Calculated properties

With MVS, we obtain for NiTi martensite a density of states N(E) averaged over approximately EF ± 0.4 eV of 0.787 states/eV per atom.
With DFT-r2SCAN, we obtain for CoCuAuNi2 in Pmn21 (2 + 2 superlattice) a magnetic moment of 0.6 μB/atom.
With SOGGA, we obtain for ordered CaCd0.5Zn0.5SeS in No. 25 (superlattice with 1/1 periodicity) a directionally averaged hole effective mass (harmonic mean) of 1.712 m₀.
With DFT-PBEsol, we obtain for ordered PtPdSi0.5Ge0.5 in No. 129 (superlattice with 2/2 periodicity) a density of states N(E) averaged over approximately EF ± 0.4 eV of 0.207 states/eV per atom.
Calculations on PtAuIn3 in No. 13 (superlattice with 2/2 periodicity) with PET-MAD-S 1.6 (machine-learned potential) yield a Hill shear modulus of 16.37 GPa, an E_Hill of 45.56 GPa, a Poisson's ratio (Hill) of 0.392, a longitudinal wave velocity of the polycrystalline aggregate of 2.833 km/s, a vt (polycrystal) of 1.196 km/s and a Debye temperature from elastic wave velocities of 145.1 K.
Calculations on Li2RuIrNi2Ga2 in No. 115 (superlattice with 1/1 periodicity) with DFT (LDA) yield a density of states N(E) averaged over approximately EF ± 0.4 eV of 0.706 states/eV per atom.
Calculations on CsCl-type HfRu with DFT-HSE06 (remark: doubtful: it includes the strain energy of another functional's geometry) yield a formation enthalpy of -1.1 eV per atom. When it is measured, the formation enthalpy is -184 kJ/mol (by calorimetry).
With PET-OMat-S (machine-learned potential), we obtain for NbRu2Al in No. 123 a Hill shear modulus of 109.0 GPa, an E_Hill of 280.7 GPa, a stiffness matrix element C11 of 350.4 GPa, a stiffness matrix element C12 of 159.4 GPa, a stiffness matrix element C13 of 153.9 GPa and a stiffness matrix element C33 of 352.4 GPa.
Calculations on MnMoCo2Ni4 in No. 123 (superlattice with 1/1 periodicity) with BLYP yield a magnetic moment of 0.6 μB/atom.
With DFT-HSE06, we obtain for Gd4BiSbO4 in No. 59 (superlattice with 2/2 periodicity) a theoretical E_gap of 0.0 eV.
Calculations on Ba2Sr3Pt in No. 71 with DFT-r2SCAN yield a formation enthalpy of -0.4 eV per atom.
Calculations on Zn2Cd2SSeTe2 in C2 (1 + 1 superlattice) with DFT-PBEsol yield an electron effective mass m* of 0.08 m₀.